N$_{5}$Sc$_{4}$Y (Immm), (001)-plane biaxial strain: -1.6% / r2SCAN / lattice constant a: 3.189 Å / lattice constant b: 4.534 Å / lattice constant c: 16.37 Å / density: 4.752 g/cm³ / mean distance to the nearest neighbour: 2.239 Å / shortest distance from Sc to its first shell of neighbours: 2.225 Å
Mo$_{3}$W (P4/mmm) / PBEsol / lattice constant a: 4.436 Å / lattice constant c: 3.134 Å / density: 12.70 g/cm³ / mean distance to the nearest neighbour: 2.716 Å
Ag$_{2}$Mn$_{2}$O$_{3}$ (P4$_{3}$2$_{1}$2) / PBE+U / lattice constant a: 6.544 Å / lattice constant c: 10.45 Å
CSi (P3m1) / PBEsol / lattice constant a: 2.969 Å / lattice constant c: 16.64 Å / density: 3.144 g/cm³ / mean distance to the nearest neighbour: 1.845 Å / shortest distance from Si to another atom: 1.838 Å [lab value: CSi (hexagonal, P63mc): density 3.2 g/cm³ (300 K)]
Cr3Au4Cu6 (P63/mmc) / PBE / lattice constant a: 4.902 Å / lattice constant c: 17.92 Å
fluorite-type CoSi2 (Fm-3m) / LDA / lattice constant a: 5.286 Å / density: 5.177 g/cm³ / mean distance to the nearest neighbour: 2.289 Å [lab value: a = 5.364 Å (cubic), density 4.95 g/cm³ (cubic)]
As$_{2}$B$_{3}$GaN$_{2}$ (Pmm2) / rVV10 / lattice constant a: 3.177 Å / lattice constant b: 6.692 Å / lattice constant c: 5.529 Å / density: 3.955 g/cm³ / mean distance to the nearest neighbour: 1.644 Å / shortest distance from As to its first shell of neighbours: 1.894 Å
Au$_{4}$Cu$_{3}$PdSn$_{4}$ (C2/m), -1.2% [001] uniaxial strain / r2SCAN / lattice constant a: 5.828 Å / lattice constant b: 13.07 Å / lattice constant c: 5.752 Å / density: 11.84 g/cm³ / mean distance to the nearest neighbour: 2.700 Å / shortest distance from Cu to its first shell of neighbours: 2.651 Å
Mo$_{2}$NbTi (Imm2), -1.6% [100] uniaxial strain / r2SCAN / lattice constant a: 3.137 Å / lattice constant b: 4.490 Å / lattice constant c: 9.213 Å / density: 8.514 g/cm³ / mean distance to the nearest neighbour: 2.706 Å / shortest distance from Ti to its first shell of neighbours: 2.741 Å
Zr3BC2 (I4/mmm), at 16 GPa / PBE / lattice constant a: 3.296 Å / lattice constant c: 13.96 Å / density: 6.757 g/cm³ / mean distance to the nearest neighbour: 2.291 Å / mean distance from the Zr site to its 6 nearest neighbours: 2.329 Å
wurtzite MgTe (P6$_{3}$mc), (0001)-plane biaxial strain: +2% / PBE / lattice constant a: 4.699 Å / lattice constant c: 7.375 Å / density: 3.577 g/cm³ / mean distance to the nearest neighbour: 2.827 Å / shortest distance from Mg to its first shell of neighbours: 2.827 Å / longest distance from Mg to its first shell of neighbours: 2.846 Å [lab value: unstrained MgTe (wurtzite, P63mc): a = 4.53, c = 7.38 Å, density 3.85 g/cm³]
Ga$_{3}$InO$_{6}$ (R3), (0001)-plane biaxial strain: +1% / LDA / lattice constant a: 5.141 Å / lattice constant c: 13.44 Å / density: 6.799 g/cm³ / mean distance to the nearest neighbour: 1.950 Å / shortest distance from O to its first shell of neighbours: 1.924 Å / longest distance from O to its first shell of neighbours: 2.255 Å
TaCuCo2 (P4/mmm) / PBEsol / lattice constant a: 3.784 Å / lattice constant c: 3.332 Å / density: 12.61 g/cm³ / mean distance to the nearest neighbour: 2.521 Å
Pb2STe (P4/mmm) / PBE / lattice constant a: 4.470 Å / lattice constant c: 6.328 Å / density: 7.538 g/cm³ / mean distance to the nearest neighbour: 3.161 Å
Al$_{3}$Cu$_{3}$MoW (Pmm2), +0.8% [100] uniaxial strain / PBE / lattice constant a: 3.729 Å / lattice constant b: 3.684 Å / lattice constant c: 8.215 Å / density: 8.113 g/cm³ / mean distance to the nearest neighbour: 2.621 Å / shortest distance from Al to its first shell of neighbours: 2.621 Å
AlGaP2 (P3m1) / PBE / lattice constant a: 3.885 Å / lattice constant c: 12.78 Å / density: 3.156 g/cm³ / mean distance to the nearest neighbour: 2.382 Å
Cu$_{2}$GaInO$_{4}$ (P2/m), -3% [100] uniaxial strain / LDA / lattice constant a: 5.252 Å / lattice constant b: 3.135 Å / lattice constant c: 5.980 Å / density: 6.640 g/cm³ / mean distance to the nearest neighbour: 1.870 Å / shortest distance from In to its first shell of neighbours: 2.131 Å
CsH2PO4 (P21/m) / PBE / lattice constant a: 4.954 Å / lattice constant b: 6.451 Å / lattice constant c: 7.996 Å / density: 3.107 g/cm³ / mean distance to the nearest neighbour: 1.486 Å / β of the conventional cell: 106.0 ° [lab value: a = 7.912, b = 6.383, c = 4.882 Å (295 K, on the paper's own axes), density 3.2 g/cm³ (monoclinic)]
Al$_{2}$CoNi (Cmcm), (001)-plane biaxial strain: +2% / PBE / lattice constant a: 5.806 Å / lattice constant b: 8.342 Å / lattice constant c: 4.037 Å / density: 5.830 g/cm³ / mean distance to the nearest neighbour: 2.484 Å / shortest distance from Al to its first shell of neighbours: 2.481 Å
Ag$_{3}$Cu$_{3}$Sn$_{2}$ (Pm) / PBE / lattice constant a: 4.942 Å / lattice constant b: 4.520 Å / lattice constant c: 6.146 Å / density: 9.094 g/cm³ / mean distance to the nearest neighbour: 2.735 Å / β of the conventional cell: 91.21 °
Ba$_{2}$Cu$_{5}$S$_{6}$Y (C2/m), (100)-plane biaxial strain: +0.75% / PBE / lattice constant a: 13.78 Å / lattice constant b: 4.081 Å / lattice constant c: 10.33 Å / density: 4.996 g/cm³ / mean distance to the nearest neighbour: 2.454 Å / shortest distance from Y to its first shell of neighbours: 2.748 Å
CoNi$_{2}$Si$_{6}$ (P$\bar{3}$m1) / PBEsol / lattice constant a: 3.765 Å / lattice constant c: 9.328 Å / density: 5.000 g/cm³ / mean distance to the nearest neighbour: 2.292 Å
BaCoOS (Cmcm), (100)-plane biaxial strain: -2% / PBE / lattice constant a: 4.028 Å / lattice constant b: 12.44 Å / lattice constant c: 6.012 Å / density: 5.387 g/cm³ / mean distance to the nearest neighbour: 2.254 Å / shortest distance from Ba to its first shell of neighbours: 2.894 Å [lab value: BaCoOS (Cmcm): a = 3.988, b = 12.755, c = 6.107 Å (X-ray powder diffraction, on the paper's own axes)]
Al$_{15}$GdPm$_{4}$ (R$\bar{3}$m) / PBE+U / lattice constant a: 6.227 Å / lattice constant c: 36.33 Å
Si$_{2}$TiV (Immm), +1% [001] uniaxial strain / PBEsol / lattice constant a: 3.400 Å / lattice constant b: 4.202 Å / lattice constant c: 7.511 Å / density: 4.796 g/cm³ / mean distance to the nearest neighbour: 2.526 Å / shortest distance from Ti to its first shell of neighbours: 2.547 Å
NbTi (R$\bar{3}$m) / PBE / lattice constant a: 2.945 Å / lattice constant c: 14.37 Å / density: 6.499 g/cm³ / mean distance to the nearest neighbour: 2.937 Å
PdPtSe$_{4}$ (P2$_{1}$/c), (001)-plane biaxial strain: -0.5% / rev-vdW-DF2 / lattice constant a: 5.894 Å / lattice constant b: 7.752 Å / lattice constant c: 5.800 Å / density: 7.737 g/cm³ / mean distance to the nearest neighbour: 2.445 Å / shortest distance from Se to its first shell of neighbours: 2.438 Å
Ti2Mo2CN (I-4m2) / PBE / lattice constant a: 4.237 Å / lattice constant c: 8.528 Å / density: 6.803 g/cm³ / mean distance to the nearest neighbour: 2.029 Å / shortest distance from N to its first shell of neighbours: 2.053 Å / longest distance from N to its first shell of neighbours: 2.122 Å
Ge$_{2}$O$_{8}$SiSn (Pmmm) / PBE / lattice constant a: 2.945 Å / lattice constant b: 6.338 Å / lattice constant c: 6.456 Å / density: 5.789 g/cm³ / mean distance to the nearest neighbour: 1.879 Å / shortest distance from Si to its first shell of neighbours: 1.780 Å
As$_{12}$Mn$_{2}$V (C2/c) / PBE / lattice constant a: 17.13 Å / lattice constant b: 6.183 Å / lattice constant c: 11.32 Å / β of the conventional cell: 114.9 °
Ni2PClBr2, sheet, -3% uniaxial strain in its plane, at right angles to a shortest lattice vector / PBEsol / lattice constant a: 3.457 Å / lattice constant b: 4.511 Å / mean distance to the nearest neighbour: 2.313 Å / height between the outermost atoms: 5.295 Å / shortest distance from Br to its first shell of neighbours: 2.381 Å / longest distance from Br to its first shell of neighbours: 2.408 Å
ClH (I4mm), P = 2 GPa / r2SCAN+D3(BJ) (remark: doubtful) / lattice constant a: 3.613 Å / change in volume: -15.76 %